Simulation summary

ZnBi (Pbca, no. 61)
functional: r2SCAN
computed Eg: 0.00 eV

InGa2As2Sb (P3m1, no. 156), -2.4% uniaxial strain along [1-100]
functional: PBEsol
a-axis lattice constant: 4.135 angstrom
lattice parameter c: 10.47 angstrom
density: 5.542 g/cm3
mean nearest-neighbour distance: 2.533 angstrom
shortest Ga–neighbor distance in the first coordination shell: 2.466 angstrom
d_max from Ga to its first coordination shell: 2.647 angstrom

Cd2ZnS3 (Imm2, no. 44)
functional: PBE
direction-averaged hole mass mh (harmonic mean): 0.320 mₑ

TiO2(B) (C2/m), +2.4% uniaxial strain along [001]
functional: CHGNet 0.3.0 (machine-learned potential)
volume: 12.3 Å3/atom
measured: unstrained TiO2 (P42/mnm): volume = 10.41 Å³/atom (diffraction)

ordered Sn0.25Si0.75O2 (P2/m, no. 10), +1.5% uniaxial strain along [001]
functional: PBEsol+D3(BJ)
computed minimum direct band gap: 2.936 eV

Ti3Ta3C4Si2 (P3m1)
functional: AM05
volume: 12.2 Å3/atom

Ca2RuO4 (dicalcium ruthenate) (Cmce, no. 64), +1.5% uniaxial strain along [010]
functional: LDA
computed Eg: 0.00 eV

MnNi2Cu (Cmmm, no. 65)
functional: LDA
remark: not the ground state; doubtful
spin polarization P close to the Fermi level: 2.59 %

CoBr2 (cobaltous bromide), freestanding sheet
functional: PBEsol
minimum optical phonon frequency ω_min at the Γ point (imaginary modes negative): 89.57 cm⁻¹

WTaAg2 (Imm2, no. 44), at 12 GPa
functional: AM05
computed Eg: 0.00 eV

Ta2O5 (ditantalum pentoxide) (I4/mmm, no. 139)
functional: PBE
computed minimum direct band gap: 1.682 eV
measured: Ta2O5 (Amm2): band gap = 4.0 eV (powder, diffuse reflectance)

CsMnSb (P4/nmm, no. 129)
functional: PBE+U
maximum site-projected spin moment: 4.515 μB
measured: ordered moment = 4.31 μB (for Mn, at 10 K, by neutron diffraction)

SnGeSi2O8 (Cmmm), -1.6% biaxial strain in the (001) plane
functional: PBE
direction-averaged hole mass mh (harmonic mean): 1.348 mₑ
E_strained − E_unstrained: 6.458 meV per atom
mean in-plane stress σ∥ (positive = tensile): -6.717 GPa

HfTiCSi (Pmn21, no. 31), -1.2% biaxial strain in the (001) plane
functional: PBEsol
a-axis lattice constant: 3.003 angstrom
unit-cell parameter b: 6.871 angstrom
lattice parameter c: 5.099 angstrom
density: 8.410 g/cm3
mean nearest-neighbour distance: 2.199 angstrom
shortest Ti–neighbor distance in the first coordination shell: 2.109 angstrom

ordered Ga0.75Al0.25P0.5As0.5 (Amm2, no. 38), -1.2% uniaxial strain along [010]
functional: PET-OMat-S+D3(BJ) (machine-learned potential)
volume: 21.4 Å3/atom

LiAlSn2O6 (P4/mmm)
functional: PBE
density: 4.747 g/cm3
mean nearest-neighbour distance: 2.152 angstrom
a-axis lattice constant: 3.996 angstrom
lattice parameter c: 8.046 angstrom
mean Sn-site bond distance (CN = 6): 2.027 angstrom

ordered Ba0.5Sr0.5ZrO3 (P4/mmm, no. 123), +1.5% biaxial strain in the (001) plane
functional: PBE
electron band mass: 0.50 mₑ

LiCuIn2Te4 (I-4, no. 82)
functional: r2SCAN
ΔHf: -0.57 eV per atom

AgLaNb2O7 (I-4m2), at 2.5 GPa
functional: B3LYP
computed minimum direct band gap: 2.522 eV

RbCaInP2 (P-4m2, no. 115), -2.4% biaxial strain in the (001) plane
functional: MACE-MPA-0 (machine-learned potential)
minimum optical phonon frequency ω_min at the Γ point (imaginary modes negative): 54.26 cm⁻¹

ordered PbS0.5Te0.5 (P3m1, no. 156)
functional: GW (G₀W₀@PBE)
computed minimum direct band gap: 0.412 eV

PbCdS2O6 (Pm, no. 6)
functional: PBEsol
computed Eg: 2.52 eV

ordered Sc0.6In0.4N (I4/mmm, no. 139)
functional: MACE-MPA-0 (machine-learned potential)
volume: 12.1 Å3/atom

cubic potassium metatantalate, -4.5% uniaxial strain along [111]
functional: HSE06@PBE
computed Eg: 3.69 eV
measured: unstrained KTaO3 (perovskite, Pm-3m): band gap = 3.5 eV (approximate)